tetragonal AuRhV in I4mm, no. 107
functional: PBEsol+SOC
DOS within ~0.2 eV of EF: 0.962 states/eV per atom

trigonal Al2Ni3PdHf2 in P3m1, no. 156, uniaxially strained by -1.5% along [11-20]
functional: AM05
DOS within ~0.2 eV of EF: 0.591 states/eV per atom

cubic neptunium monotelluride in Pm-3m, no. 221
functional: DFT (r2SCAN)
DOS within ~0.2 eV of EF: 1.742 states/eV per atom
avg. Fermi velocity vF: 1.020 10⁵ m/s
spin polarization near the Fermi level: 97.70 %
max. atomic spin moment ms: 4.418 Bohr magnetons

L12 Ni3Ge in Pm-3m
functional: rVV10
DOS within ~0.2 eV of EF: 0.641 states/eV per atom
avg. Fermi velocity vF: 1.381 10⁵ m/s
Voigt–Reuss–Hill shear modulus: 82.11 GPa
E_VRH: 214.1 GPa
c11: 262.9 GPa
c12: 141.7 GPa
expt.: C11 = 263 GPa (single crystal), C12 = 143 GPa (single crystal)

cubic HgCsCl3 in Pm-3m, no. 221, with the lattice vectors of CsPbCl3
functional: DFT (LDA)
DOS within ~0.2 eV of EF: 0.225 states/eV per atom
Voigt–Reuss–Hill shear modulus: 8.93 GPa
E_VRH: 22.16 GPa
c11: 27.11 GPa
c12: 7.84 GPa
ν (Hill average): 0.241

alpha-MoB2 in P6/mmm, +1% uniaxial strain along [1-100], other dimensions held
functional: hybrid DFT (HSE06)
DOS within ~0.2 eV of EF: 0.399 states/eV per atom
avg. Fermi velocity vF: 7.751 10⁵ m/s
strain energy Es: 1.744 meV/atom
applied uniaxial stress (σ > 0 for tension): 6.297 GPa

tetragonal Sn2Al4PtSc2 in I4/mmm, no. 139
functional: OFR2
DOS within ~0.2 eV of EF: 0.394 states/eV per atom

tetragonal ordered W0.5Mo0.5Ni in P4/mmm, no. 123
functional: DFT (r2SCAN)
DOS within ~0.2 eV of EF: 0.953 states/eV per atom
Voigt–Reuss–Hill shear modulus: 102.7 GPa
E_VRH: 272.9 GPa
c11: 485.9 GPa
c12: 127.3 GPa
c13: 204.8 GPa

rhombohedral CrCoF6 in R-3, no. 148
functional: AM05
remark: doubtful: the run may have ended in a false, metastable or unconverged electronic or spin state
DOS within ~0.2 eV of EF: 1.081 states/eV per atom
spin polarization near the Fermi level: 14.84 %
max. atomic spin moment ms: 0.099 Bohr magnetons

Rh3Ir5 in I-4m2, on the lattice of Rh3Pt5
functional: DFT (r2SCAN)
DOS within ~0.2 eV of EF: 1.106 states/eV per atom

tetragonal Al5Ni4Ti in P4/mmm, no. 123, biaxial ε∥ = +1%, (001) plane
functional: TPSS
DOS within ~0.2 eV of EF: 0.496 states/eV per atom
strain energy Es: 1.463 meV/atom
average in-plane stress (tensile positive): 2.016 GPa

trigonal ZrNbSTe3 in P3m1, no. 156, with the lattice vectors of NbPtSTe3
functional: rVV10
DOS within ~0.2 eV of EF: 0.793 states/eV per atom